Computed values

Q: What does DFT-PBEsol give for SrNiCu2 (space group R3m)?
A: The second-order elastic constant C$_{13}$ is 20.52 GPa, the second-order elastic constant C$_{33}$ is 107.0 GPa, the second-order elastic constant C$_{44}$ is 13.01 GPa, the Poisson's ratio ν$_H$ in the Hill approximation is 0.304, the polycrystalline longitudinal sound velocity is 4.252 km s⁻¹ and the speed of sound (shear waves, polycrystal) is 2.255 km s⁻¹.

Q: What does mTASK give for magnesium-site gold (Au$_{\mathrm{Mg}}$) in Mg$_2$SnGeN$_4$ (space group Pmn2$_1$) (1 of 8 replaced)?
A: The total magnetization of the cell is 1 μ_B and the highest spin moment of any atom is 0.308 μ_B.

Q: What does HISS give for a neutral germanium vacancy (V$_{\mathrm{Ge}}$) in CaAu$_2$GaGe (space group P4/nmm) (periodic cell with 30 atoms)?
A: The density of states within about 0.4 eV of the Fermi energy is 0.345 states/eV per atom.

Measurements on bulk BiSbSe2Te (tetradymite solid solution, R-3m) find a band gap of 0.3 eV (77 K, scanning tunneling spectroscopy).
Q: What does HISS+SOC give for a 2D form of BiSbSe$_2$Te (space group P2$_1$/m) (1L)?
A: The calculated direct band gap is 1.241 eV.

Q: What does DFT-HSE06 give for aluminum-site tungsten (W$_{\mathrm{Al}}$) in manganese aluminum (space group Pm-3m) (25% W substitution) (remark: doubtful: the run may have ended in a false, metastable or unconverged electronic or spin state)?
A: The density of states within about 0.4 eV of the Fermi energy is 0.397 states/eV per atom, the electron spin polarization in an energy window around E$_F$ is -62.36 %, the total magnetization of the cell is 5.001 μ_B and the highest spin moment of any atom is 1.570 μ_B.

Task: estimate the DFT-PBEsol result for the (10-10) facet of MoCo$_2$ (space group P6$_3$/mmc) (4.0 Å slab).
Answer: surface energy 3.09 J/m²

Task: estimate the DFT (LDA) result for the (0001) facet of NpPd$_3$ (space group P6$_3$/mmc) (16.5 Å slab).
Answer: work function φ 4.20 eV

Task: estimate the HSEsol result for the (100) facet of SrRhGa$_3$ (space group I4mm) (13.0 Å slab).
Answer: work function φ 3.57 eV

Task: estimate the r2SCAN+D3(BJ)-ATM result for the (001) facet of CuPdBiSe$_3$ (space group P2$_1$2$_1$2$_1$) (6.7 Å slab).
Answer: calculated band-gap energy 0.80 eV

Task: estimate the DFT-r2SCAN result for a neutral vanadium vacancy (Vac$_{\mathrm{V}}$) in a sheet of VSe$_2$H (periodic cell with 48 atoms).
Answer: vertical distance between the top and bottom atoms 3.372 Å, average outward displacement of the defect's nearest neighbors 0.122 Å and maximum displacement of a host atom from its unrelaxed position 0.122 Å

Task: estimate the rVV10 result for MgSnGe2O6 (space group R3) (remark: without LO-TO splitting).
Answer: highest-frequency Γ mode without LO–TO splitting 591 cm-1

Experiment gives undoped HfS3 (ZrSe3 type, P21/m) an optical gap of 2.8 eV (optical absorption).
Q: What does DD-r2SCANH+SOC give for Te substituting for Hf in HfS3 (space group P21/m) (25% Te) (remark: doubtful: the cells may differ in a second way, such as a distortion that only some of them made, so their differences needn't come from the stated change)?
A: The calculated width of the largest electronic gap close to E$_F$ is 1.999 eV and the calculated electronic gap between occupied and empty levels is 1.999 eV.